Computed values

[PBE] ZrHfO4 [Pc]: cell volume per atom = 11.8 Å³ per atom
[EAM (force field)] NiAl [R-3m]: cell volume per atom = 12.2 Å³ per atom; vs measured: NiAl (Pm-3m): volume = 11.96 Å³/atom (diffraction)
[r2SCAN+rVV10] BaHfTi2O7 [Imma], at 12 GPa: cell volume per atom = 11.5 Å³ per atom
[PBEsol] M'-TaLuO4 [P2/c]: cell volume per atom = 11.8 Å³ per atom; vs measured: volume = 11.92 Å³/atom (diffraction)
[PBEsol] Ni2PdFe [R3m]: cell volume per atom = 11.9 Å³ per atom
[PET-OMat-S (machine-learned potential)] Ni4SiGe3 [Pmn21]: cell volume per atom = 13.3 Å³ per atom
[PBEsol] NbTaLi2O6 [R-3], +2% uniaxial strain along [11-20]: cell volume per atom = 10.7 Å³ per atom
[LDA] Sn2CdMgO6 [R3]: cell volume per atom = 11.8 Å³ per atom